Calculated properties

Within PBEsol, Pd3LiAg2O6 (P2/m, monoclinic) is found to have a formation energy from the elements of -0.58 eV/atom.

HfSe3 (P2_1/m, monoclinic) (uniaxial strain ∥ [010]: +1.5%) was studied in rVV10, where its wavenumber of the lowest-lying optical phonon at the Brillouin zone centre (negative if imaginary) equals 41.57 cm^-1.

Within r²SCAN, Ba2WO5 (Pnma, orthorhombic) (uniaxial strain ∥ [001]: +1%) is found to have a mean atomic volume of 15.4 Å^3/atom.

Y2CSe (P6_3/mmc, hexagonal) was studied in PBEsol (remark: without LO-TO splitting), where its highest Γ-point phonon frequency equals 519 cm^-1.

PtAl6Si2 (P-62m, hexagonal) was studied in PBEsol, where its mean atomic volume equals 16.1 Å^3/atom.

Within MACE-MPA-0 (machine-learned potential), Mn5Al3 (Im-3m) is found to have a mean atomic volume of 12.6 Å^3/atom.

Within PBEsol, CaAg2GaS4 (I-42m, tetragonal) is found to have a C33 of 79.26 GPa, a C44 of 12.72 GPa, a Hill-averaged Poisson ratio of 0.355, a speed of sound (longitudinal, polycrystalline) of 4.345 km/s, a polycrystalline transverse sound velocity of 2.058 km/s and a ΘD (elastic) of 253.4 K.

Cs2TlPO4 (Imm2) was studied in AM05 (remark: doubtful), where its harmonic average of the effective mass of holes over crystal directions equals 3.074 m₀.

Within PBEsol, SrMgAg5 (I-4m2, tetragonal) (uniaxial strain ∥ [001]: +0.75%) is found to have an electronic density of states near the Fermi level (within about 0.2 eV) of 0.397 states/eV per atom, an E_strain of 0.335 meV/atom and a stress along the uniaxial loading direction (positive for tension) of 0.729 GPa.

Within PET-OMAD-S (machine-learned potential), rock salt BaTe is found to have a mean atomic volume of 41.9 Å^3/atom. In experiments on BaTe (Fm-3m), the volume is 42.62 Å³/atom (diffraction).

Within r²SCAN, LiPbIrH6 (F-43m, cubic) (remark: without LO-TO splitting) is found to have a highest Γ-point phonon frequency of 2039 cm^-1.

CaYTiPt2 (I-4m2, tetragonal) was studied in rVV10, where its electronic density of states near the Fermi level (within about 0.2 eV) equals 0.843 states/eV per atom.

Heusler MnRu2Sb was studied in LDA, where its net magnetization equals 1.00 Bohr magnetons per atom.

Within rev-vdW-DF2, γ-Ca2SiO4 (Pnma) is found to have a calculated energy gap of 4.15 eV.

BaSrAuZn (R3m, rhombohedral) was studied in r²SCAN, where its electronic density of states near the Fermi level (within about 0.2 eV) equals 0.854 states/eV per atom, its ⟨vF⟩ equals 3.794 10⁵ m/s, its free-carrier plasma energy averaged over all directions equals 3.582 eV, its free-carrier plasma energy in the ab plane equals 3.726 eV, its c-axis unscreened plasma energy equals 3.275 eV and its product of resistivity and electron mean free path, averaged over directions equals 18.27 10⁻¹⁶ Ω m².

Zr6CuGa (Pm-3) was studied in PBEsol, where its calculated energy gap equals 0.00 eV.

ScSb2InO6 (R3, rhombohedral) was studied in PBEsol, where its ρ equals 5.623 g/cm^3, its mean nearest-neighbour distance equals 2.035 Å, its lattice parameter a equals 5.849 Å, its unit-cell edge length c equals 14.93 Å and its average nearest-neighbor distance around Sb (CN = 6) equals 2.469 Å.

Within PET-OMat-S (machine-learned potential), TaTiW (Imma, orthorhombic) is found to have a mean atomic volume of 17.1 Å^3/atom.

Ba2SrMg (P4/mmm, tetragonal) was studied in rMS-RPBEl, where its mean atomic volume equals 54.1 Å^3/atom.

Within BLYP, SnMoO4 (I4_1md, tetragonal) (remark: not the ground state; doubtful: it includes the strain energy of another functional's geometry) is found to have a formation energy from the elements of -1.64 eV/atom.

HgMoO4 (C2/c, monoclinic) ((100)-plane biaxial strain: -2.4%) was studied in PBEsol, where its wavenumber of the lowest-lying optical phonon at the Brillouin zone centre (negative if imaginary) equals 63.68 cm^-1, its orientationally averaged electronic relative permittivity εr,∞ equals 5.730 and its direction-averaged n(0) equals 2.394.

Pb4SeS2Te (Pmmm, orthorhombic) was studied in PBEsol, where its formation energy from the elements equals -0.46 eV/atom.

Within HSE03, NiAu8 (I4/mmm, tetragonal) is found to have an electronic density of states near the Fermi level (within about 0.2 eV) of 0.289 states/eV per atom.

Mg5Cu3 (Cmmm, orthorhombic) was studied in PBEsol, where its wavenumber of the lowest-lying optical phonon at the Brillouin zone centre (negative if imaginary) equals 39.22 cm^-1.